Formula & Space group & System & lab value & Theory & Remark & Atomic volume [Å³/atom] \\
\hline
triclinic C$_{6}$H$_{8}$B$_{2}$O$_{4}$ & P$\bar{1}$, #2 & (010) in-plane biaxial strain of -1.2% & unstrained C6H8B2O4 (P-1): volume = 9.30 Å³/atom (293 K, diffraction) & HSE06+D3 & - & 8.9 \\
orthorhombic Sc$_{4}$Fe$_{3}$Pd & Cmmm, #65 & - & - & PET-OMat-S (machine-learned potential) & doubtful: it relaxed to a cell whose proportions differ from the given one's by over 8% & 15.9 \\
Al2GaS3 & C2/m & - & - & r2SCAN+D3(BJ) & - & 21.8 \\
tetragonal Ag$_{6}$CdIn & P4/mmm, #123 & - & - & OFR2 & - & 17.7 \\
monoclinic PNO & Cc, #9 & - & - & MACE-MPA-0 (machine-learned potential) & - & 13.3 \\
tetragonal Zn$_{3}$CdSn$_{2}$O$_{6}$ & P4mm, #99 & - & - & r2SCAN+rVV10 & - & 15.1 \\
Sn5Ge3O8 & P4mm & - & - & rev-vdW-DF2 & - & 16.5 \\
tetragonal LaPtGa$_{5}$ & P4/mmm, #123 & - & - & r²SCAN & - & 19.8 \\
trigonal RaSb$_{2}$O$_{6}$ & P$\bar{3}$1m, #162 & - & - & HSE06 & - & 16.4 \\
trigonal Hf$_{4}$MoSi$_{3}$C$_{8}$ & P3m1, #156 & - & - & PBEsol & - & 13.2 \\
rhombohedral Ca$_{4}$As$_{2}$ClI & R$\bar{3}$m, #166 & R$\bar{3}$m ordering, 40% unlike pairs & - & r²SCAN & - & 28.9 \\
monoclinic YLuH$_{2}$O$_{2}$S$_{2}$ & Pm, #6 & (001) in-plane biaxial strain of +1.2% & - & PBEsol & - & 14.8 \\